Simulation summary

Experiment gives bulk Sb2Te3 (R-3m) a band gap of 0.28 eV. Calculations on an isolated sheet of rhombohedral Sb2Te3 (diantimony tritelluride) in R-3m, no. 166 (2 layers) with PBE+D3(BJ) yield a calculated band gap of 0.40 eV.
Calculations on the (100) surface of Lu2Si3N4O3 in P-421m (11.4 Å film) with HSE06@PBE yield a calculated band gap of 2.70 eV.
Calculations on an isolated sheet of rhombohedral Bi2SSe2 in R-3m, no. 166 (2 layers) with LDA yield a calculated band gap of 0.43 eV.
With revPBE+D3(BJ), we obtain for GaNaGe2O6 pyroxene a calculated band gap of 3.01 eV.
Calculations on TiSn2S6 in C2/m with PBE+D3(BJ) yield a calculated band gap of 0.16 eV.
With GGA-PBEsol, we obtain for monoclinic Nb2Ta4C3 in Cm, no. 8 a calculated band gap of 0.00 eV.
Calculations on the rhombohedral InBP2(11-20) surface in R3m, no. 160 (3.6 Å film) with GGA-PBEsol yield a calculated band gap of 1.17 eV.
With GGA-PBEsol, we obtain for wolframite-type ScTaO4 in P2/c a calculated band gap of 4.14 eV.
Calculations on the (110) surface of SnGe in F-43m (8.8 Å film, hydrogen-capped) with GGA-PBE yield a calculated band gap of 0.55 eV.
With GGA-PBEsol, we obtain for rhombohedral AlScLa2O6 in R-3, no. 148 a calculated band gap of 4.39 eV.
Experiment gives CdAl2S4 (tetragonal, I-4) a band gap of 4.2 eV (approximate). With HSE, we obtain for spinel cadmium aluminum sulfide in Fd-3m, no. 227 a calculated band gap of 3.53 eV.
Calculations on rhombohedral Ta3CN2 in R32, no. 155 with GGA-PBEsol yield a calculated band gap of 0.00 eV.